When Cu2GeSe3 (Pmm2) is calculated with r²SCAN, the formation energy is -0.2 eV/atom. In experiments on Cu2GeSe3 (Cc), the formation enthalpy is -173.9 kJ/mol (powder, 298 K, EMF with a solid Cu+ electrolyte). When Fe₂CrRuO₆ (R3) is calculated with r²SCAN+U, the formation energy is -1.7 eV/atom. We ran HSE06 on LiHCO₃ (Cc) and found that its formation energy is -1.6 eV/atom. We ran r²SCAN on Ta2GaC MAX phase (P63/mmc) and found that its formation energy is -0.6 eV/atom. We ran r²SCAN on Tc3Ge (R-3m) and found that its formation energy is 0.2 eV/atom. When LaOs6B2C (I4/mmm) is calculated with PBE, the formation energy is -0.1 eV/atom. When CeFe4As12 (Im-3) is calculated with r²SCAN, the formation energy is -0.3 eV/atom. We ran r²SCAN+rVV10 on 2H-LaBr₂ (P6₃/mmc) and found that its formation energy is -2.1 eV/atom. When Lu₂Cd₃S₆ (C2/m) is calculated with r²SCAN+rVV10, the formation energy is -1.4 eV/atom. We ran r²SCAN on NbMnH₃ (Cmcm) and found that its formation energy is -0.1 eV/atom. When LiMnPdGe (F-43m) is calculated with r²SCAN, the formation energy is -0.4 eV/atom. When Cu₂TeSe (P2₁) is calculated with r²SCAN+rVV10, the formation energy is 0.0 eV/atom.